First-principles data

Ca1 O1 by DFT (PBEsol) → shear modulus (Hill average) 80.16 GPa, Young's modulus (Hill average) 195.4 GPa, elastic constant C11 230.0 GPa, elastic constant C12 58.81 GPa, elastic constant C44 76.74 GPa [measured: shear modulus 81 GPa, Young's modulus 181 GPa (polycrystal, 273 K), C11 224 GPa (cubic), C12 59 GPa (NaCl type, single crystal, 298 K), C44 81 GPa (NaCl type, single crystal, 298 K, adiabatic)]
InAlN2 [R3m], -1.6% biaxial strain in the (10-10) plane by GW (G0W0@HSE06) → computed band gap 2.36 eV [measured: Al0.5In0.5N (alloy, wurtzite, P63mc): optical gap 2.56 eV (film, sputtered on sapphire, degenerate n-type 10^20-10^21 cm-3, Burstein-Moss shifted)]
trigonal Ge2 S1 Se2 Te1 [P3m1, No. 156], on the lattice of Zr2SSe2Te by HISS+SOC → density of states within about 0.2 eV of the Fermi level 0.240 states/eV per atom
Zn4STe3 [Cm] by PET-OMat-S (machine-learned potential) → bulk modulus 47 GPa
orthorhombic O2 Sr1 [Cmcm, No. 63], -1% biaxial strain in the (001) plane by DFT (PBEsol) (remark: without LO-TO splitting) → highest zone-center phonon 909 cm-1 [measured: unstrained O2 Sr1 (I4/mmm): highest zone-centre phonon 865 cm⁻¹ (powder, Raman)]
Pt2Au [Immm] by DFT (r2SCAN) → computed band gap 0.00 eV
hexagonal Mo1 Si1 Zr1 [P-62m, No. 189] by MACE-MPA-0 (machine-learned potential) → shear modulus (Hill average) 94.21 GPa, Young's modulus (Hill average) 244.0 GPa, elastic constant C11 330.8 GPa, elastic constant C12 151.6 GPa, elastic constant C13 134.7 GPa, elastic constant C33 288.8 GPa
hexagonal Co1 Mo3 Rh2 [P-6m2, No. 187] by hybrid DFT (HSE06) → magnetic moment 0.44 μB/atom
Xe [P63/mmc], at 4.5 GPa by DFT (LDA) (remark: without LO-TO splitting) → highest zone-center phonon 106 cm-1
tetragonal Ba1 O1 Sn1 Sr2 [P4/mmm, No. 123] by hybrid DFT (HSE06) (remark: without LO-TO splitting) → highest zone-center phonon 246 cm-1
Fe4CoNi [P2/m] by DFT (PBEsol) → density of states within about 0.4 eV of the Fermi level 0.997 states/eV per atom, spin polarisation near the Fermi level -52.45 %, highest zone-centre vibration of the computed cell 314.0 cm⁻¹, largest spin moment on one atom 2.619 μB
hexagonal Al6 Ga2 Mn1 [P-62m, No. 189] by PET-OMat-S (machine-learned potential) → shear modulus (Hill average) 29.45 GPa, Young's modulus (Hill average) 79.20 GPa, elastic constant C11 154.7 GPa, elastic constant C12 71.42 GPa, elastic constant C13 61.45 GPa, elastic constant C33 94.93 GPa
Sn5SSe3Te [R3m], on the lattice of Ge5SSe3Te by DFT (LDA) (remark: doubtful: it relaxed to a cell whose proportions differ from the given one's by over 8%) → density of states within about 0.2 eV of the Fermi level 0.089 states/eV per atom
tetragonal Ag1 Cu1 In2 Se4 [I-4, No. 82], at 4 GPa by hybrid DFT (HSE06) → computed smallest direct gap 0.968 eV [measured: Ag1 Cu1 In2 Se4 (alloy, I-42d): band gap 1.09 eV (film, 300 K, optical transmission)]
cubic Co1 In1 Mn2 [F-43m, No. 216] by CHGNet 0.3.0 (machine-learned potential) (remark: not the ground state) → lowest optical phonon at the zone centre (negative if imaginary) 112.3 cm⁻¹
rhombohedral Fe1 La2 Mg1 Se6 [R-3, No. 148] by DFT (PBEsol) → lowest optical phonon at the zone centre (negative if imaginary) 63.68 cm⁻¹
L12-ordered Ni3Co, +1.6% biaxial strain in the (001) plane by SOGGA → computed band gap 0.00 eV
monoclinic Mg1 S2 Te4 Zn5 [Cm, No. 8] by PET-OMat-S+D3(BJ) (machine-learned potential) → bulk modulus 53 GPa
cubic Cl2 Hg3 Te2 [I2_13, No. 199] by PET-MAD-S 1.6 (machine-learned potential) → volume 30.0 Å³/atom [measured: volume 29.01 Å³/atom (diffraction)]
trigonal Ga2 Mn1 Ni3 [P-3m1, No. 164], +0.75% biaxial strain in the (0001) plane by r2SCAN+rVV10 → density of states within about 0.2 eV of the Fermi level 0.589 states/eV per atom, spin polarisation near the Fermi level -30.24 %, largest spin moment on one atom 3.791 μB, energy relative to the unstrained cell 1.567 meV/atom, mean in-plane stress, positive in tension 2.707 GPa
tetragonal As1 Ca1 Ge1 Ru2 [I4mm, No. 107] by optB88-vdW → formation energy -0.53 eV/atom
Cs2CaI4 [I4/mmm], +0.8% biaxial strain in the (001) plane by DFT (r2SCAN) → lattice constant a 6.179 Å, lattice constant c 19.22 Å, density 3.682 g/cm³, mean distance to the nearest neighbour 3.306 Å, shortest distance from Ca to its first shell of neighbours 3.089 Å, longest distance from Ca to its first shell of neighbours 3.115 Å
orthorhombic Cu2GeSe3 by TM → density of states within about 0.2 eV of the Fermi level 0.138 states/eV per atom
cubic Sc1 Se1 [F-43m, No. 216] by hybrid DFT (HSE06) (remark: doubtful: it includes the strain energy of another functional's geometry) → energy relative to the P63/mmc structure 361.8 meV/atom
rhombohedral Ge1 S3 Sb1 [R3m, No. 160] by DFT (LDA) → volume 20.4 Å³/atom
tetragonal Sb1 Te3 [P4/mmm, No. 123] by N12-SX → computed band gap 0.00 eV
Al4SnO8 [C2/m] by SevenNet-l3i5 (machine-learned potential) → elastic Debye temperature 663.4 K
cubic Ag1 Mg1 Pd1 Zn1 [F-43m, No. 216] by DFT (PBEsol) → lowest optical phonon at the zone centre (negative if imaginary) 108.7 cm⁻¹, electron-phonon coupling constant λ 0.319, electrons' mean free path at 300 K 15.58 nm
Mg2CoPtCu4 [I4/mmm] by SevenNet-l3i5 (machine-learned potential) (remark: not the ground state) → bulk modulus 137 GPa
monoclinic La3 N1 O1 S2 [C2/m, No. 12] by DFT (PBEsol) (remark: doubtful) → hole mass (harmonic mean over directions) 2.740 m_e
cubic Cu1 Hf2 Ru1 [Fm-3m, No. 225], -1.6% uniaxial strain along [110] by PET-OMAD-S (machine-learned potential) → lowest optical phonon at the zone centre (negative if imaginary) 93.82 cm⁻¹
orthorhombic Nb1 Si1 W1 [Pnma, No. 62] by DFT (PBEsol) → lowest optical phonon at the zone centre (negative if imaginary) 92.28 cm⁻¹